Simulation summary

Mo7WCr (space group Fmm2)
functional: GGA-PBEsol
V/N: 14.9 Å^3/atom

Y2GeCl2 (space group R-3m)
functional: HSE06+D3
V/N: 26.9 Å^3/atom

ordered Mg0.75Hg0.25Se (space group Cm)
functional: GGA-PBEsol
V/N: 26.8 Å^3/atom

Co2PdPtNi5 (space group Cm)
functional: GGA-PBEsol
V/N: 11.5 Å^3/atom

Sn2Pb3STe4 (space group Imm2)
functional: GGA-PBEsol
V/N: 31.2 Å^3/atom

Ag2Zn3Ga2 (space group C2/m)
functional: PET-OMat-S (machine-learned potential)
remark: doubtful: it relaxed to a cell whose proportions differ from the given one's by over 8%
V/N: 16.6 Å^3/atom

Au3SnBi2 (space group Fmmm)
functional: PET-OMAD-S (machine-learned potential)
V/N: 24.2 Å^3/atom

Fr2NiHF3 (space group Fmm2)
functional: r²SCAN
V/N: 24.7 Å^3/atom

WFe5Al4 (space group P4/mmm)
functional: r²SCAN
remark: doubtful: it relaxed to a cell whose proportions differ from the given one's by over 8%
V/N: 12.8 Å^3/atom

In2O3 (space group C2/m)
functional: r²SCAN
V/N: 13.3 Å^3/atom
experiment: In2O3 (R-3c): volume 12.61 Å³/atom (diffraction)

Ca3Ni7Si2 (space group R-3m)
functional: HSE
V/N: 14.8 Å^3/atom

CdHgSeTe (space group Pmc21)
functional: r²SCAN
V/N: 32.2 Å^3/atom

Pd2ZnSi2 (space group C2/m)
functional: mBEEF
V/N: 15.7 Å^3/atom

NbSe2Cl2 (space group P-1)
functional: r2SCAN+D3(BJ)-ATM
V/N: 24.0 Å^3/atom
experiment: volume 23.68 Å³/atom (diffraction)

FeCo8 (space group C2/m)
functional: r²SCAN
V/N: 10.9 Å^3/atom

Hf8Ti4Os3Ru (space group I4/mmm)
functional: r²SCAN
V/N: 18.4 Å^3/atom

HgZn4Te5 (space group I-4m2)
functional: PET-MAD-S 1.6+D3(BJ) (machine-learned potential)
V/N: 29.2 Å^3/atom

cubic LaAlO3 (space group Pm-3m)
functional: MACE-MPA-0 (machine-learned potential)
V/N: 11.1 Å^3/atom
experiment: volume 11.11 Å³/atom (diffraction)

Hf2Ni4ZnIn (space group P-3m1)
functional: MACE-MPA-0 (machine-learned potential)
V/N: 15.2 Å^3/atom

In5GaAsPSb4 (space group Cm)
functional: r²SCAN
V/N: 31.3 Å^3/atom

Ti2PdN (space group R-3m)
functional: r2SCAN+D3(BJ)
V/N: 12.5 Å^3/atom

Rh3GeBi2 (space group Cmc21)
functional: r2SCAN+D3(BJ)
V/N: 18.7 Å^3/atom

Zr4NiZn3 (space group P4/mmm)
functional: r²SCAN
V/N: 17.8 Å^3/atom

Nb6CuP2 (space group P-62m)
functional: AM05
V/N: 15.6 Å^3/atom

La3Au4Sn2 (space group C2/m)
functional: GGA-PBEsol
V/N: 24.5 Å^3/atom

Cd3Zn2Se5 (space group Cm)
functional: r²SCAN
V/N: 26.2 Å^3/atom

NbMoSe4 (space group C2/m)
functional: rVV10
V/N: 22.1 Å^3/atom

CaLaAlS4 (space group P21/m)
functional: GGA-PBEsol
V/N: 22.6 Å^3/atom

ordered ZnSe0.2Te0.8 (space group I-4m2)
functional: HSE
V/N: 27.8 Å^3/atom

CaAg2Sn2 (space group Fmmm)
functional: PET-MAD-S 1.6 (machine-learned potential)
V/N: 24.5 Å^3/atom

KYSiSe2S2 (space group P21)
functional: MACE-MPA-0 (machine-learned potential)
V/N: 27.4 Å^3/atom

ScS (space group P63/mmc)
functional: GGA-PBEsol
V/N: 17.4 Å^3/atom
experiment: ScS (Fm-3m): volume 17.23 Å³/atom (diffraction)